GGA-PBE gives a (010)-oriented surface of C₃GeSi₃Sn in Cm (t_film = 6.9 Å) an ionisation energy of 4.64 eV. HSE06 hybrid DFT gives a sheet of Janus SnSSe in P3m1 (1 layer) (remark: doubtful) an ionisation energy of 6.52 eV. GGA-PBEsol predicts that a (112̄0)-oriented surface of ordered Cd₀.₅Hg₀.₅Te in P3m1 (t_film = 11.5 Å) has an ionisation energy of 5.14 eV. GGA-PBE predicts that a 2D form of alpha-germanium selenide (number of layers: 1) has an ionisation energy of 4.48 eV. In experiments on GeSe (orthorhombic layered, Pnma), the ionisation energy is 5.48 eV (XPS). PBE+D3(BJ) predicts that a sheet of Bi2Sb2Se3Te3 in Pm (1 layer) (remark: doubtful) has an ionisation energy of 5.13 eV. HSE06@PBE predicts that a (112̄0)-oriented surface of ordered ZnS₀.₅Se₀.₅ in P3m1 (t_film = 3.9 Å) has an ionisation energy of 6.95 eV. GGA-PBEsol gives a (112̄0)-oriented surface of ordered In₀.₅Ga₀.₅Sb₀.₅As₀.₅ in R3m (t_film = 6.5 Å) an ionisation energy of 4.78 eV. GGA-PBEsol gives a (110)-oriented surface of zinc-blende gallium antimonide in F4̄3m (t_film = 4.3 Å) an ionisation energy of 4.83 eV. Experiment gives it an ionisation energy of 4.76 eV (single crystal, (110) face, photoelectric threshold). RPBE gives a (0001)-oriented surface of Cu₃InO₂ in R3̄m (t_film = 6.5 Å) an ionisation energy of 4.58 eV. revPBE predicts that a (112̄0)-oriented surface of InN₃ScY in P3m1 (t_film = 5.0 Å) has an ionisation energy of 3.10 eV. HSE06@PBE gives a (112̄0)-oriented surface of hexagonal gallium phosphide (t_film = 11.5 Å) an ionisation energy of 5.81 eV. Experiment gives GaP (F-43m) an ionisation energy of 5.83 eV (photothreshold). GGA-PBE predicts that a (110)-oriented surface of zinc-blende cadmium sulfide (t_film = 16.8 Å) has an ionisation energy of 5.99 eV. In the lab, CdS (phase not stated) shows an ionisation energy of 6.7 eV (single crystal, (110) face, 1x1 surface). LAK gives a thin film exposing the (100) face of Ge₃Mg₂O₈ (roughly 10 angstroms thick, using the ordered phase's crystallographic axes, outermost magnesium atoms replaced by tin) an ionisation energy of 6.35 eV. PBE+D3 predicts that a (111)-oriented surface of antifluorite sodium sulfide in Fm3̄m (t_film = 11.3 Å) has an ionisation energy of 3.74 eV. GGA-PBE gives a (112̄0)-oriented surface of ordered Ga₀.₄Al₀.₆P₀.₈As₀.₂ in R3m (t_film = 3.9 Å) an ionisation energy of 5.76 eV. PBE+D3 predicts that a (112̄0)-oriented surface of ordered Na₁.₅Li₁.₅Sb in P3m1 (t_film = 12.7 Å) has an ionisation energy of 3.56 eV. PBE+D3 predicts that a (110)-oriented surface of zinc-blende indium antimonide (t_film = 9.4 Å) has an ionisation energy of 4.58 eV. Measurements on the (110) surface of InSb (F-43m) find an ionisation energy of 4.77 eV (single crystal, (110) face, photoelectric threshold). r2SCAN meta-GGA gives the (100) surface of Hg2MgSTe2 in Imm2 (8.9 Å film) an ionisation energy of 5.49 eV. HSE06@PBE predicts that a sheet of PbSnO2 in P21/m (2 layers) has an ionisation energy of 4.71 eV. GGA-PBE predicts that a (010)-oriented surface of BInN₄Sc₂ in Cm (t_film = 6.9 Å) (remark: doubtful: the cells may differ in a second way, such as a distortion that only some of them made, so their differences needn't come from the stated change) has an ionisation energy of 3.98 eV. GGA-PBE gives a (010)-oriented surface of ordered Ge₀.₅Si₀.₅O₂ in Cmmm (t_film = 12.3 Å) an ionisation energy of 7.76 eV. GGA-PBE gives a thin film exposing the (0001) face of Si₃N₄ (silicon nitride) (roughly 7 angstroms thick) an ionisation energy of 5.71 eV. GGA-PBE predicts that a (010)-oriented surface of AsGa₂InP₂ in Imm2 (t_film = 12.0 Å) has an ionisation energy of 5.02 eV. GGA-PBE gives a (001)-oriented surface of Bi₂O₆Zn in P4₂/mnm (t_film = 5.0 Å) an ionisation energy of 6.65 eV.